Compound & Symmetry & System & Method & Calculated energy gap [eV] & observed \\
\hline
Ba$_2$As$_2$O$_7$ & No. 74 & - & HSE06 & 1.97 & - \\
bismuthinite (Bi2S3) & Pnma & - & DD-RSH-CAM & 2.12 & band gap 1.3 eV (direct) \\
AuZn & P213 & - & vdW-DF-cx & 0.00 & AuZn (CsCl type, Pm-3m): band gap 0 eV (a metal, no gap) \\
KICl & Cm & - & HSE06 & 2.98 & - \\
Ti$_2$Nb$_2$SeS & No. 74 & +3.38% shear, axes [010] and [001] & HSE06+D3(BJ) & 0.00 & - \\
ordered In$_{0.2}$Al$_{0.8}$N & No. 44 & -3% biaxial strain parallel to (001), zero out-of-plane strain & HSE06 & 3.70 & In0.2Al0.8N (alloy, P63mc): band gap 4.24 eV (film, along c, 300 K, spectroscopic ellipsometry) \\
Cd2PbS3 & P63mc & - & r2SCANh & 2.31 & - \\
AgTlGeF$_6$ & No. 149 & biaxially strained by -3% in the (0001) plane & HSE06 & 4.93 & - \\
GaN & No. 136 & under an applied pressure of 4 GPa & PBEsol & 2.02 & GaN (wurtzite, P63mc) at ambient pressure: band gap 3.4 eV (at Γ) \\
delafossite CuAlO$_2$ & No. 166 & +1% axial strain in the [0001] direction & r2SCAN & 2.14 & - \\
chalcopyrite-type CuPN$_2$ & - & -2.4% biaxial strain parallel to (110), zero out-of-plane strain & CAM-B3LYP & 6.49 & - \\
Ge$_6$S$_2$Te$_3$Se & No. 8 & - & PBEsol & 0.37 & - \\